Within SCAN, a Cu atom occupying a Ni lattice site (CuNi) (next to 4 Co, 4 Ni and 4 Pt) in tetragonal Ni4Co3Pt in P4/mmm (25% Cu-doped) is found to have a N(E) within ~0.4 eV of E_F of 0.854 states/eV per atom, a spin polarisation in the vicinity of the Fermi level of -59.43 %, a net μ_spin per cell of 7.8 μ_B and a largest local spin magnetic moment μ_spin of 1.967 μ_B.

The (100) surface of orthorhombic GaAl2Sb3 in Imm2 (thickness t = 6.5 Å) was studied in DFT (PBEsol), where its surface energy equals 0.6 J/m2.

orthorhombic Sn2SiGeO8 in Cmmm was studied in rigid-ion Morse (force field), where its volume equals 10 Å³ per atom.

Within r2SCAN meta-GGA, monoclinic Pb2Ge2Se2STe3 in Cm is found to have a N(E) within ~0.4 eV of E_F of 0.424 states/eV per atom.

orthorhombic Ge2SnSiO8 in Immm was studied in MACE-MPA-0 (machine-learned potential), where its VRH shear modulus G equals 114.8 GPa, its polycrystalline Young's modulus (Hill) equals 290.9 GPa, its highest zone-center phonon frequency of the computed cell equals 823.0 cm^-1, its formation energy referenced to the Cmmm phases of GeSiO4 and GeSnO4 equals 35.35 meV/atom, its Voigt-Reuss-Hill Poisson ratio ν_VRH equals 0.267 and its aggregate compressional wave velocity V_P equals 7.885 km s⁻¹.

Experimentally, Co (Fm-3m) has a volume of 11.17 Å³/atom (diffraction). Within MEAM (force field), fcc Co is found to have a volume of 11 Å³ per atom.

Within SevenNet-0+D3(BJ) (machine-learned potential), a sheet of ZrMo2O8 in P-3m1 (2 layers) is found to have a cleavage energy of 0.5 J/m2.

InSb in Pmmn was studied in DFT (PBEsol), where its N(E) within ~0.2 eV of E_F equals 0.382 states/eV per atom and its mean carrier speed at the Fermi energy equals 12.09 10⁵ m/s.

Within DFT (PBEsol), Nb substituting for W in a sheet of WSeTe (1 in 12) (remark: doubtful) is found to have a substitution energy of -0.9 eV.

A Si atom occupying an Al lattice site (SiAl) in trigonal GaAlAs2 in P3m1 (-0.8% biaxial strain in the (0001) plane, 1/9 doping) was studied in DFT (PBEsol), where its a-axis lattice constant equals 3.979 Å, its lattice parameter c equals 6.627 Å, its mean dopant–neighbour distance over the 4 closest atoms equals 2.396 Å and its volume change per atom equals 0.006 %.

Within r2SCAN meta-GGA, the (010) surface of trigonal SnGe2SeTe2 in P3m1 (thickness t = 8.5 Å) is found to have an IP of 4.9 eV.

The (110) surface of tetragonal Sc4InN5 in I4/mmm (thickness t = 4.5 Å) was studied in DFT (PBEsol), where its avg. NN distance r_NN equals 2.138 Å, its extent of the slab's atomic coordinates along the surface normal equals 2.396 Å and its shortest interatomic distance equals 2.106 Å.

Within PET-OMat-S+D3(BJ) (machine-learned potential), a neutral Al vacancy in GaAl3N4 in P-43m (32-atom cell, from the pure elements) is found to have a formation enthalpy of 9.8 eV.

Within DFT (PBEsol), a neutral O vacancy defect (VO) (site 2 of 3) in orthorhombic TiSi3O8 in Cmmm (24-site supercell) is found to have a mean radial displacement of the defect's first coordination shell (positive outward) of -0.062 Å and a largest displacement of a host atom of 0.285 Å.

The (010) surface of orthorhombic Ta3CN2 in Amm2 (thickness t = 9.2 Å) was studied in r2SCAN meta-GGA, where its electron work function equals 4.6 eV.

A sheet of HfS2 was studied in revPBE, where its electron affinity χ equals 4.9 eV.

Within r2SCAN meta-GGA, a neutral Ba vacancy defect (VBa) in cubic BaSr3 in Fm-3m (supercell of 32 atoms, under barium-rich conditions) is found to have a formation enthalpy of 0.9 eV.

orthorhombic In2Ga2AsP3 in Fmm2 was studied in PET-OMAD-S (machine-learned potential), where its formation enthalpy equals -0.3 eV per atom.

Ru substituting for Nb in LiNbF6 in R-3 (1 in 4) was studied in DFT-LDA (remark: doubtful: it relaxed to a cell whose proportions differ from the given one's by over 8%), where its net μ_spin per cell equals 3 μ_B and its largest local spin magnetic moment μ_spin equals 1.920 μ_B.

Within DFT (PBEsol), trigonal ZrTa2C3 in P-3m1 is found to have a volume of 11 Å³ per atom.

Within DFT (PBEsol), the (11-20) surface of hexagonal MoAs in P63/mmc (thickness t = 5.0 Å) is found to have an electron work function of 4.4 eV.

The (100) surface of tetragonal RuAl2 in I4/mmm (thickness t = 12.5 Å) was studied in DFT (PBE) (remark: doubtful: it includes the strain energy of another functional's geometry), where its surface energy equals 2.4 J/m2.

Within rigid-ion Morse (force field), SnSiGeO6 in P1 is found to have a volume of 16 Å³ per atom.

Within DFT (PBE), the (100) surface of tetragonal Ni2B in I4/mcm (thickness t = 9.9 Å) is found to have an electron work function of 4.4 eV.

A 2D form of tetragonal FeSe in P4/nmm (3L) was studied in DFT-LDA (remark: doubtful), where its calculated band gap E_g equals 0.0 eV.

Within PBEsol+U, tetragonal BaSrTiSnO6 in I-4 is found to have a calculated minimum direct energy gap of 2.974 eV.

A sheet of Ge2SSe in Pm (1 layer) was studied in rev-vdW-DF2, where its CBM effective mass equals 0.23 m_0.

Within DFT (PBE), the (001) surface of ε-FeSi (thickness t = 11.2 Å) (remark: doubtful: the average over energy may be far from the value at the Fermi level itself, and can even change the other way) is found to have a N(E) within ~0.2 eV of E_F of 1.157 states/eV per atom.

In experiments on LiNbO3 (R3c), the bulk modulus is 112 GPa. Within PBEsol+D3(BJ)-ATM, ilmenite-type LiNbO3 is found to have a bulk modulus K of 96 GPa.

Within EAM (force field), the (110) surface of cubic CoCuAl in F-43m (thickness t = 3.9 Å) is found to have a surface energy of 1.2 J/m2.

Ti3Co2NiSi3 in Amm2 was studied in DFT (PBEsol), where its a-axis lattice constant equals 3.667 Å, its lattice constant b equals 10.32 Å, its lattice parameter c equals 6.004 Å, its ρ equals 5.911 g/cc, its avg. NN distance r_NN equals 2.389 Å and its shortest interatomic distance equals 2.302 Å.

monoclinic Rb2KNaS6 in Cm was studied in DFT (PBEsol), where its mean nearest-neighbour (NN) distance of potassium for a coordination number of 9 equals 3.297 Å and its mean nearest-neighbour (NN) distance of sodium for a coordination number of 9 equals 3.264 Å.